Simulation summary

silicon monophosphide in P-3m1, +1% (0001) biaxial strain, out-of-plane dimension fixed / r2SCAN50 / calculated bandgap energy: 3.1 eV; vs observed: unstrained SiP (Cmc21): band gap = 1.71 eV
KTlSeS in Ima2, +0.75% uniaxial strain along [010] / DFT-PBEsol / calculated bandgap energy: 1.2 eV
CuIr2Mg3 in Cmmm / mBEEF / calculated bandgap energy: 0.0 eV
Ga2AlPt9 in P-3m1 / AM05 / calculated bandgap energy: 0.0 eV
HfSi4C5 in Cm / HISS+SOC / calculated bandgap energy: 0.0 eV
GaYCO in R-3m, at the lattice parameters of YAlCO / HSE12 / calculated bandgap energy: 1.9 eV
SnBe2GeAs4 in I-4, +2% biaxial strain parallel to (001) / DFT-PBEsol / calculated bandgap energy: 0.6 eV
hcp Ar in P63/mmc, at 2 GPa / evGW0@r2SCAN / calculated bandgap energy: 13.9 eV; vs observed: Ar (solid, Fm-3m) at ambient pressure: band gap = 14.3 eV (solid, not at room temperature)
ZnCu2SiS2Se2 in Fmm2, -3% biaxial strain parallel to (001) / DFT (LDA) / calculated bandgap energy: 1.0 eV
ZnSr3Ge3Si2 in P-62m / HISS / calculated bandgap energy: 0.0 eV
MgCaTe2 in P4/mmm / GLLB-SC / calculated bandgap energy: 1.6 eV
AsOBr in P4/nmm / DD-RSH-CAM / calculated bandgap energy: 2.4 eV
Zn3MgSeTe3 in R3m / GW (G0W0@HSE06) / calculated bandgap energy: 2.8 eV
HfVO4 in I41md / DFT-HSE06 (remark: doubtful) / calculated bandgap energy: 2.2 eV
TlLaSe2 in R-3m, at the lattice parameters of SmTlSe2 / r2SCAN+SOC / calculated bandgap energy: 1.4 eV
AgBC4P2N2 in Cmm2 / DFT-HSE06 / calculated bandgap energy: 4.2 eV
Al3GaSb2As2 in Pmm2 / MN15 / calculated bandgap energy: 2.5 eV
OsNaCsO4 in I-4 / AM05 / calculated bandgap energy: 1.1 eV
Sn2Pb3MgTe6 in P3m1 / DFT-HSE06 / calculated bandgap energy: 0.8 eV
Sn7Ge3PbSi in P3m1 / DFT-HSE06 / calculated bandgap energy: 0.0 eV
PbSnSi6 in P-42m / DFT-r2SCAN / calculated bandgap energy: 0.0 eV
CdSrCs2Cl6 in Fm-3m, -1.6% biaxial strain parallel to (110) / DFT-HSE06 / calculated bandgap energy: 5.6 eV
fluorite-type platinum dialuminide in Fm-3m, +1.2% [111] uniaxial strain / TPSS / calculated bandgap energy: 0.0 eV; vs observed: unstrained PtAl2 (Fm-3m): band gap = 0 eV (a metal, no gap)
Bi2SrO4 in C2/m, at the lattice parameters of CaBi2O4 / HISS / calculated bandgap energy: 3.1 eV
AlCuV in P4/nmm / PBEsol+DMFT / calculated bandgap energy: 0.0 eV
In3Hg3As2PSe3 in Cm, +4.5% biaxial strain parallel to (010) / DFT-HSE06 / calculated bandgap energy: 0.0 eV
ZrNbMo2N4 in Pmm2 / DFT (LDA) / calculated bandgap energy: 0.0 eV
CuAu-ordered Ga0.5Al0.5As in P-4m2, at a pressure of 2 GPa / DFT (LDA) / calculated bandgap energy: 1.1 eV
Nb2Zr2CN3 in P4mm / DFT-HSE06 / calculated bandgap energy: 0.0 eV
In2Pd3AgAu2 in C222 / DFT-HSE06 / calculated bandgap energy: 0.0 eV
Sn4Se3S in Cm / DFT-HSE06 / calculated bandgap energy: 0.6 eV; vs observed: Sn4Se3S (alloy, Pnma): band gap = 0.99 eV (77 K)
LaFBr2 in P63/mmc, at the lattice parameters of LaFI2 / CAM-B3LYP / calculated bandgap energy: 8.4 eV